Simulation summary

| Crystal | Space group | Method | Bulk modulus [GPa] | expt. |
|---|---|---|---|---|
| zircon-type HfSiO₄ | - | PBEsol | 229 | - |
| Y2O3 | R-3c | PBEsol | 147 | Y2O3 (C-type cubic bixbyite, Ia-3): bulk modulus = 147 GPa (powder, high-pressure XRD) |
| Pt3AuBi5Te3 | P3m1 | r2SCAN+D4 | 54 | - |
| CuCrO₄ | Pnma | r2SCAN+rVV10 | 66 | - |